Computed values

BLYP predicts that YPt2Al3 (P6/mmm) (remark: without LO-TO splitting) has a highest phonon wavenumber at q = 0 (without LO–TO splitting) of 424 cm⁻¹. DFT (PBEsol) gives MgTiCu4In2 (P4/mmm, no. 123) (remark: without LO-TO splitting) a highest phonon wavenumber at q = 0 (without LO–TO splitting) of 254 cm⁻¹. r2SCAN meta-GGA gives gallium(II) oxide (Immm, no. 71) (P = 2 GPa) (remark: without LO-TO splitting) a highest phonon wavenumber at q = 0 (without LO–TO splitting) of 601 cm⁻¹. PET-OMat-S+D3(BJ) (machine-learned potential) gives monoclinic silicon monoarsenide (remark: without LO-TO splitting) a highest phonon wavenumber at q = 0 (without LO–TO splitting) of 508 cm⁻¹. r2SCAN+D3(BJ) predicts that ZnNS3 (C2/m, no. 12) (remark: without LO-TO splitting) has a highest phonon wavenumber at q = 0 (without LO–TO splitting) of 783 cm⁻¹. HSE06 hybrid DFT predicts that Ta7Pt (I4/mmm, no. 139) (-1.5% strain along [100], no Poisson relaxation) (remark: without LO-TO splitting) has a highest phonon wavenumber at q = 0 (without LO–TO splitting) of 200 cm⁻¹. DFT (PBEsol) gives RbLaTl2I6 (R3, no. 146) (remark: without LO-TO splitting) a highest phonon wavenumber at q = 0 (without LO–TO splitting) of 130 cm⁻¹. EAM (force field) predicts that CoCuAu8 (Cmmm, no. 65) (remark: not the ground state; without LO-TO splitting) has a highest phonon wavenumber at q = 0 (without LO–TO splitting) of 192 cm⁻¹. DFT (PBEsol) gives BaPt3P (P4mm, no. 99) (remark: without LO-TO splitting) a highest phonon wavenumber at q = 0 (without LO–TO splitting) of 355 cm⁻¹. PET-OMat-S (machine-learned potential) gives PtPdTl (C2/m, no. 12) (remark: without LO-TO splitting) a highest phonon wavenumber at q = 0 (without LO–TO splitting) of 155 cm⁻¹. PET-OMAD-S (machine-learned potential) predicts that In2Ga2PAs3 (P3m1, no. 156) (+3.6% strain along [0001], no Poisson relaxation) (remark: without LO-TO splitting) has a highest phonon wavenumber at q = 0 (without LO–TO splitting) of 293 cm⁻¹. r2SCAN meta-GGA predicts that PdIn2 (R-3m, no. 166) (remark: without LO-TO splitting) has a highest phonon wavenumber at q = 0 (without LO–TO splitting) of 155 cm⁻¹. PET-OMat-S (machine-learned potential) predicts that CsVS2 (C2/c) (on the lattice of CsVSe2) (remark: without LO-TO splitting) has a highest phonon wavenumber at q = 0 (without LO–TO splitting) of 424 cm⁻¹. HSE06 hybrid DFT predicts that Mo3W (Fm-3m) (remark: without LO-TO splitting) has a highest phonon wavenumber at q = 0 (without LO–TO splitting) of 238 cm⁻¹. DFT-LDA gives NbRuP (F-43m) (remark: without LO-TO splitting) a highest phonon wavenumber at q = 0 (without LO–TO splitting) of 292 cm⁻¹. DFT (PBEsol) gives CoSiN2 (P63/mmc, no. 194) (in the unit cell of CoCN2) (remark: without LO-TO splitting) a highest phonon wavenumber at q = 0 (without LO–TO splitting) of 1325 cm⁻¹. DFT (PBEsol) predicts that Ta3Zr3CN2 (P3m1, no. 156) (remark: without LO-TO splitting) has a highest phonon wavenumber at q = 0 (without LO–TO splitting) of 611 cm⁻¹. PET-OMat-S (machine-learned potential) gives Heusler MnCo2Sn ([110]–[001] shear strain: +2.25%) (remark: without LO-TO splitting) a highest phonon wavenumber at q = 0 (without LO–TO splitting) of 251 cm⁻¹. HSE06+D3 predicts that H5NBr2 (Imm2, no. 44) (remark: without LO-TO splitting) has a highest phonon wavenumber at q = 0 (without LO–TO splitting) of 3328 cm⁻¹. DFT (PBEsol) predicts that NbRu2Mo5 (I4/mmm, no. 139) (remark: without LO-TO splitting) has a highest phonon wavenumber at q = 0 (without LO–TO splitting) of 276 cm⁻¹. MACE-MPA-0+D3(BJ) (machine-learned potential) gives AlPSiS (P3m1, no. 156) (remark: without LO-TO splitting) a highest phonon wavenumber at q = 0 (without LO–TO splitting) of 444 cm⁻¹. DFT (PBEsol) predicts that La2MnO4 (I4/mmm, no. 139) (remark: not the ground state; without LO-TO splitting) has a highest phonon wavenumber at q = 0 (without LO–TO splitting) of 457 cm⁻¹. WC gives germanium(IV) oxide (Pa-3, no. 205) (remark: without LO-TO splitting) a highest phonon wavenumber at q = 0 (without LO–TO splitting) of 687 cm⁻¹. In the lab, GeO2 (rutile, P42/mnm) shows a highest zone-centre phonon of 870 cm⁻¹ (single crystal, nonpolarized backscattering Raman). r2SCAN+D3(BJ)-ATM gives CsSrCO3F (P-6m2, no. 187) (+0.75% equibiaxial strain in (11-20)) (remark: without LO-TO splitting) a highest phonon wavenumber at q = 0 (without LO–TO splitting) of 1450 cm⁻¹.